Calculated properties

GW (G₀W₀@PBE) run on HgCd2S3 (P3m1) finished: theoretical smallest direct gap = 0.737 eV
DFT (r2SCAN) run on LuIn3 (Pm-3m) finished: volume = 23.8 Å³/atom; vs measured: volume 23.59 Å³/atom (diffraction)
MACE-MPA-0+D3(BJ) (machine-learned potential) run on ordered AgCl0.5I0.5 (P4mm) finished: lowest optical phonon at the zone centre (negative if imaginary) = -28.10 cm⁻¹
DFT-PBE run on MoZrS8 (P422) finished: density = 3.819 g/cm³, mean distance to the nearest neighbour = 2.253 Å, lattice constant a = 5.536 Å, lattice constant c = 6.295 Å, mean distance from the S site to its 5 nearest neighbours = 2.634 Å
PET-OMat-S (machine-learned potential) run on Li2S (Fm-3m) finished: volume = 15.4 Å³/atom; vs measured: volume 15.62 Å³/atom (diffraction)
DFT-PBE run on C15 TiCo2 (Fd-3m) finished: volume = 12.3 Å³/atom; vs measured: volume 12.55 Å³/atom (diffraction)
DFT-PBEsol run on Pt6FeMn (P4/mmm) finished: largest spin moment on one atom = 3.726 μB
DFT-PBE run on Al2GaLa2As (Imm2) finished: volume = 24.1 Å³/atom
DFT-PBEsol run on Cu3Au-type Cu3Pt finished: volume = 12.4 Å³/atom
DFT (LDA) run on fluorite HfH2 (Fm-3m) finished: theoretical band gap = 0.00 eV
GFN1-xTB (tight binding) run on GeSi5N8 (Pm), -2.4% biaxial strain in the (100) plane finished: volume = 11.2 Å³/atom
DFT-PBEsol run on cubic SrCl2, +2% (001) biaxial strain finished: hole mass (harmonic mean over directions) = 0.998 m_e, energy relative to the unstrained cell = 5.367 meV/atom, mean in-plane stress, positive in tension = 1.548 GPa